Calculated properties

When the neutral V$_{\mathrm{Zn}}$ defect (site 2 of 3) in Au3 Ba2 Ge1 Zn4 (P-4m2, No. 115) (30-atom cell, from the pure elements) is calculated with rev-vdW-DF2 (remark: doubtful: it includes the strain energy of another functional's geometry), the formation enthalpy is 0.7 eV. When the (010) surface of InAl4As3Sb2 (Cm) (6.3 Å film) is calculated with HSE06, the average nearest-neighbor distance is 2.506 Å, the extent of the slab's atomic coordinates along the surface normal is 4.912 Å and the minimum interatomic distance is 2.419 Å. When Li1 Mg1 Pd1 Sn1 (F-43m, No. 216) is calculated with PET-MAD-S 1.6 (machine-learned potential), the volume is 17 Å3/atom. Experimentally, it has a volume of 16.54 Å³/atom (diffraction). When a neutral Mg-on-Cu antisite in MgScCu2Ga2 (P-3m1) (36-atom cell, from the pure elements) is calculated with r²SCAN+rVV10, the formation enthalpy is 0.6 eV. We ran HSE06+D3(BJ) on the neutral H$_{\mathrm{i}}$ defect in ordered HfS$_{1.5}$Se$_{0.5}$ (P3m1, No. 156) (24-atom cell) (remark: doubtful) and found that its computed largest gap near E$_F$ is 0.753 eV. We ran HISS on Co1 La1 N3 (010) (C2/m, No. 12) (6.0 Å film) and found that its computed minimum direct band gap is 1.145 eV. When Fe1 Sn2 Y6 (10-10) (P-62m, No. 189) (20.9 Å film) is calculated with HSE06 (remark: doubtful), the work function Φ is 3.1 eV. When the Sc$_{\mathrm{Zr}}$ defect in Cu1 Ge1 Zr1 (Pnma, No. 62) (1 in 8) is calculated with HSEsol, the DOS near E$_F$ (about ±0.4 eV) is 0.323 states/eV per atom. We ran PET-OMat-S (machine-learned potential) on La1 Pd2 Zr1 (P4/mmm, No. 123) and found that its compression modulus is 86 GPa. We ran HISS on La2 Ni1 O6 Ti1 (11-20) (R-3, No. 148) (11.1 Å film) (remark: not the ground state) and found that its electron affinity is 2.1 eV. When Pd2AgZn6 (P-62m) is calculated with vdW-DF-C09 (remark: doubtful: it includes the strain energy of another functional's geometry), the ΔE$_f$ is -0.2 eV per atom. When AlB2-type MgB2 (P6/mmm) is calculated with rMS-RPBEl, the DOS near E$_F$ (about ±0.2 eV) is 0.224 states/eV per atom and the avg. Fermi velocity v$_F$ is 8.461 10⁵ m/s. We ran LDA on the C$_{\mathrm{O}}$ defect in rutile IrO$_2$ (12.5% C) and found that its DOS near E$_F$ (about ±0.4 eV) is 0.444 states/eV per atom. We ran r2SCAN on C4 Hf1 Mo1 Zr2 (010) (C2/m, No. 12) (4.8 Å film) (remark: doubtful: it includes the strain energy of another functional's geometry) and found that its γ$_{surf}$ is 3.3 J/m2. When Au13 Pt2 (P-1, No. 2) is calculated with r2SCAN, the unit-cell parameter a is 5.033 Å, the b is 7.090 Å and the lattice constant c is 7.631 Å. When Al1 Ge1 Sr1 Zn2 (C2, No. 5) is calculated with SevenNet-l3i5 (machine-learned potential), the volume is 21 Å3/atom. When the neutral V$_{\mathrm{O}}$ defect (site 1 of 2) in Cd2 O1 S1 (Cm, No. 8) (32-atom cell, from the pure elements) is calculated with PBEsol, the formation enthalpy is 2.6 eV. We ran PBEsol+DMFT on Fe7InN2 (Fm-3m) and found that its largest long-lived d-shell local moment in the paramagnetic state is 2.802 Bohr magnetons and its largest instantaneous d-shell moment m$_{inst}$ is 2.942 Bohr magnetons. When Cu1 Ga1 Pt2 Sr1 (100) (I-4m2, No. 119) (6.3 Å film) is calculated with HSE06 (remark: doubtful: it includes the strain energy of another functional's geometry), the γ$_{surf}$ is 1.0 J/m2. We ran r2SCAN on Al1 Ba6 In2 Sn3 (Cm, No. 8) and found that its DOS near E$_F$ (about ±0.4 eV) is 0.594 states/eV per atom and its Ba$_2$SnAl–Ba$_2$SnIn mixing energy (R3m endmembers as reference) is 0.363 meV/atom. When the (110) surface of Y2PdGa (P4/mmm) (7.4 Å film) is calculated with r²SCAN+SOC (remark: doubtful), the DOS near E$_F$ (about ±0.2 eV) is 0.852 states/eV per atom. When the C$_{\mathrm{N}}$ defect in N1 Y5 (R-3m, No. 166) (1 in 4) is calculated with r2SCAN, the unit-cell parameter a is 3.550 Å, the lattice constant c is 44.91 Å, the ⟨d$_{NN}$⟩ (dopant site, 6-fold coordination) is 2.465 Å and the per-atom volume change ΔV/V$_0$ is 1.097 %. We ran r2SCAN on the neutral V$_{\mathrm{Mg}}$ defect in Hf1 Mg1 Rh4 Zn2 (P4/mmm, No. 123) (32-atom cell) and found that its DOS near E$_F$ (about ±0.4 eV) is 0.467 states/eV per atom. We ran HSE06 on ZrTa3Al2C2 (P3m1) and found that its computed band-gap energy is 0.0 eV.